Formula, Space group, Case, Functional, Remark, Result, expt.
ZnPtSb2, "P-3m1, trigonal", -, SevenNet-0 (machine-learned potential), -, lowest optical phonon at the zone centre (negative if imaginary) 26.12 cm⁻¹, -
WNbS4, "Cm, monoclinic", (100) in-plane biaxial strain of -2.4%, PBE+D3(BJ), -, longest distance from S to its first shell of neighbours 2.443 Å; strain normal to the (100) plane 0.750 %, -
B2NP, P-4m2, -, DFT-PBEsol, without LO-TO splitting, highest zone-center phonon 906 cm⁻¹, -
CuAu-ordered Ga2SbAs, -, (100) in-plane biaxial strain of -1.6%, DFT-PBEsol, -, lowest optical phonon at the zone centre (negative if imaginary) 55.12 cm⁻¹, -
FeRuBi2O6, "R3, rhombohedral", "uniaxial ε_[0001] = +1.6%, ε_⊥ = 0", DFT-PBE, -, calculated band gap 0.00 eV, -
cubic SnNb3, -, -, DFT-PBEsol, -, density of states within about 0.2 eV of the Fermi level 1.448 states/eV per atom, -
AlIn2Sc2N5, "R3m, rhombohedral", -, MACE-MPA-0 (machine-learned potential), -, elastic constant C44 90.61 GPa; Poisson's ratio (Hill average) 0.268; longitudinal speed of sound in a polycrystal 7.375 km/s; transverse speed of sound in a polycrystal 4.150 km/s; elastic Debye temperature 609.4 K, -
TaAlPb2O6, "P4/mmm, tetragonal", (001) in-plane biaxial strain of -0.5%, DFT-PBEsol, doubtful, electron effective mass 0.42 electron masses, -
Nb3Hf2N5, "R-3m, rhombohedral", under 20 GPa pressure, DFT-PBEsol, -, volume 10.3 Å³ per atom, -
CsPbI2Br, Pmmm, started as Pmmm, DFT-PBEsol, -, volume 43.8 Å³ per atom, "CsPbI2Br (P21/m): volume = 48.16 Å³/atom (295 K, diffraction)"
SnTiSr2O6, "P4/mmm, tetragonal", under 2 GPa pressure, DFT-PBEsol, doubtful, electron effective mass 0.63 electron masses, -
TaMn, "Cmmm, orthorhombic", -, DFT (LDA), -, magnetic moment 0.00 μB per atom, -
PbS, -, sheet, PET-OMat-S (machine-learned potential), -, lowest optical phonon at the zone centre (negative if imaginary) 22.23 cm⁻¹, -
Cd3ZnSSe3, Pm, +1.6% biaxial strain in the (001) plane, PBE0@PBE, -, calculated band gap 2.10 eV, -
Hf3Pb3N8, "Imm2, orthorhombic", cell parameters taken from Zr3Hf3N8, DFT-PBE, -, mean distance to the nearest neighbour 2.121 Å; mean distance from the Pb site to its first shell of neighbours 2.231 Å, -
Sn3HfS8, "C2/m, monoclinic", (100) in-plane biaxial strain of +1%, DFT (LDA), -, calculated smallest direct gap 0.626 eV, -